Computed values

TaMoCSi (space group No. 160), (0001) in-plane biaxial strain of -0.8% by MS2 -> DOS near E<sub>F</sub> (about ±0.2 eV) 0.767 states/eV per atom, ⟨v<sub>F</sub>⟩ 3.928 10⁵ m/s
NbRh<sub>6</sub>Ge<sub>6</sub> (space group No. 191) by MACE-MPA-0 (machine-learned potential) -> lowest optical phonon frequency at Γ (imaginary shown as negative) -102.7 1/cm
MnZrO3 (space group R-3) by HSE03 -> computed E<sub>g</sub> 4.25 eV
Fe<sub>5</sub>Co<sub>2</sub>PdNi<sub>2</sub> (space group No. 123) by PBEsol -> net magnetic moment μ 1.86 μB per atom
AgCuS (space group No. 63) by PET-OMat-S (machine-learned potential) -> atomic volume 18.9 Å³ per atom; vs measured: volume = 18.00 Å³/atom (diffraction)
Co<sub>4</sub>HfZrSi<sub>4</sub> (space group No. 65) by PBE (remark: doubtful: it includes the strain energy of another functional's geometry) -> ΔE<sub>f</sub> -0.78 eV per atom
MgZn<sub>3</sub>O<sub>4</sub> (space group No. 156), -1% axial strain in the [0001] direction by rigid-ion Morse (force field) -> atomic volume 11.7 Å³ per atom
Lu2TaNbO8 (space group P2) by HSE06 -> computed E<sub>g</sub>^dir 5.303 eV
KPb<sub>2</sub>Br<sub>5</sub> (space group No. 140) by r2SCAN -> atomic volume 32.2 Å³ per atom
LaSnRuTiO<sub>6</sub> (space group No. 216) by PW91 -> net magnetic moment μ 0.09 μB per atom
Zr<sub>2</sub>Ti<sub>3</sub>N<sub>5</sub> (space group No. 166), 4.5 GPa by PET-OMat-S (machine-learned potential) -> atomic volume 10.5 Å³ per atom
SnSiGe<sub>2</sub> (space group No. 160), (10-10) in-plane biaxial strain of +1% by GFN1-xTB (tight binding) -> strain energy 1.862 meV per atom, avg. in-plane stress (+ = tension) 1.124 GPa
MgSnO2 (space group Imma) by LDA -> conduction-band effective mass 0.28 m0
tetragonal AgI, (001) in-plane biaxial strain of -1.5% by r2SCAN0 -> computed E<sub>g</sub> 3.18 eV; vs measured: unstrained AgI (cubic): band gap = 2.8 eV
ZrTi<sub>3</sub>Si<sub>8</sub> (space group No. 21), +1% axial strain in the [100] direction by PBEsol -> atomic volume 14.6 Å³ per atom
RuO2 (space group P42/mnm) by r2SCAN -> DOS near E<sub>F</sub> (about ±0.2 eV) 0.479 states/eV per atom
NdVO<sub>3</sub> (space group No. 221), 6 GPa by r2SCAN+rVV10 -> computed E<sub>g</sub> 0.00 eV
LiY3Pd2Mg2 (space group R-3m) by PBE -> DOS near E<sub>F</sub> (about ±0.2 eV) 0.842 states/eV per atom
Ti<sub>2</sub>ZrWSi<sub>4</sub> (space group No. 6) by PET-OMat-S (machine-learned potential) -> lowest optical phonon frequency at Γ (imaginary shown as negative) 124.8 1/cm
TaWS<sub>4</sub> (space group No. 8), +1.2% axial strain in the [100] direction by PBE+D3(BJ) -> first-shell W bond distance (max.) 2.428 Å, average transverse strain -0.076 %
SiGe (space group Ama2) by PBEsol -> atomic volume 21.4 Å³ per atom
Ti3Nb2VN6 (space group Amm2) by r2SCAN -> lattice parameter along the a axis 5.280 Å, unit-cell edge length b 2.923 Å, length of lattice vector c 15.17 Å, mass density 6.586 g/cm³, average nearest-neighbor distance 2.122 Å
AlBN<sub>2</sub> (space group No. 156), (0001) in-plane biaxial strain of +4.5% by PBEsol -> strain energy 51.05 meV per atom, avg. in-plane stress (+ = tension) 20.48 GPa
cuprite Cu<sub>2</sub>O by PBEsol (remark: doubtful) -> compression modulus 143 GPa; vs measured: bulk modulus = 105 GPa
Fe4S3Te (space group P4mm), +2% biaxial strain in the (001) plane by PBE+D3(BJ) (remark: doubtful) -> out-of-plane strain ε<sub>⊥</sub> for the (001) orientation -2.119 %
TiS (space group No. 166) by PET-OMat-S (machine-learned potential) -> atomic volume 15.3 Å³ per atom; vs measured: volume = 14.86 Å³/atom (diffraction)
Pb2ZrSnO6 (space group P4/mmm) by HSE06@PBE -> computed E<sub>g</sub>^dir 3.570 eV
LiTaNCl (space group No. 187) by revPBE (remark: doubtful: it includes the strain energy of another functional's geometry) -> ΔE<sub>f</sub> -0.56 eV per atom
VNi3GeSi3 (space group Pm) by LDA -> DOS near E<sub>F</sub> (about ±0.2 eV) 0.473 states/eV per atom
TaMo (space group No. 65) by LDA -> DOS near E<sub>F</sub> (about ±0.2 eV) 0.714 states/eV per atom, ⟨v<sub>F</sub>⟩ 6.574 10⁵ m/s
Ag<sub>2</sub>LiCl<sub>2</sub>Br (space group No. 156), (0001) in-plane biaxial strain of +1.5% by PBE -> atomic volume 22.1 Å³ per atom
GeSi<sub>6</sub>C<sub>7</sub> (space group No. 119), (100) in-plane biaxial strain of -2% by PBE -> atomic volume 10.4 Å³ per atom